r2SCAN+SOC run on MnP-type IrSi (Pnma), (100) surface, 8.4 Å film finished: DOS near E_F (about ±0.2 eV) = 0.633 states/eV per atom
MACE-MPA-0 (machine-learned potential) run on RbNaH2O2 (Pm), Cs substituting for Rb, 1 in 6 finished: energy of substitution = 0.03 eV
PBE+D3(BJ) run on ZrS2 (P63/mmc), sheet, 2 layers finished: electron affinity χ = 5.99 eV
PBE run on monoclinic PtNi3 intermetallic (#12) finished: formation energy per atom = -0.06 eV per atom
SCAN run on trigonal gallium aluminum arsenide Ga2AlAs3 (#156) finished: computed E_g^dir = 0.705 eV
r2SCAN run on AlB2-type yttrium diboride (#191) finished: a-axis lattice constant = 3.300 Å, unit-cell parameter c = 3.864 Å, crystallographic density D_x = 5.037 g/cc, mean nearest-neighbour (NN) spacing = 2.175 Å, minimum nearest-neighbour distance = 1.905 Å; vs measured: a = 3.304, c = 3.846 Å (AlB2 type), density 5.05 g/cm³ (AlB2 type, calculated from the unit cell)
PBE run on B2 NiAl (Pm-3m) finished: V/N = 12.1 Å^3/atom; vs measured: volume 11.96 Å³/atom (diffraction)
LDA run on rhombohedral indium gallium selenide InGaSe2 (#160), 2D sheet, 2-layer stack finished: computed E_g^dir = 0.937 eV
LDA run on trigonal titanium molybdenum nitride TiMoN2 (#164) finished: a-axis lattice constant = 2.817 Å, unit-cell parameter c = 5.500 Å
PBE run on In2AsSb (P3m1), (11-20) surface, 9.0 Å film finished: electron affinity χ = 4.02 eV
PBEsol+D3(BJ) run on triclinic aluminum indium gallium arsenide Al3InGa2As6 (#1) (remark: doubtful: it includes the strain energy of another functional's geometry) finished: E_mix (ref. In2GaAs3 and Al2GaAs3, both Cc) = 3.045 meV atom⁻¹
r2SCAN run on rhombohedral hafnium zirconium nitride Hf2Zr2N3 (#160), O on the N site (next to 3 Hf and 3 Zr), at a (0001) biaxial strain of -0.8% (ordered structure's axes), site fraction 1/12 (remark: doubtful: it includes the strain energy of another functional's geometry) finished: energy of substitution = -1.54 eV
PBE run on w-indium nitride, (11-20) slab, 3.6 Å thick film finished: mean nearest-neighbour (NN) spacing = 2.069 Å, slab thickness between the outermost nuclei = 1.838 Å, minimum nearest-neighbour distance = 2.069 Å
PBE run on rhombohedral Sn2Ge5Si (#160), neutral Si-on-Ge antisite defect (site 2 of 5), supercell size: 32 atoms finished: DOS near E_F (about ±0.4 eV) = 0.091 states/eV per atom
MS2 run on monoclinic tin platinum sulfide SnPtS4 (#12), 2D sheet, 3-layer stack finished: electron affinity χ = 5.00 eV
PBEsol run on rhombohedral Ge3Si3N8 (#146) finished: a-axis lattice constant = 9.409 Å, unit-cell parameter c = 5.778 Å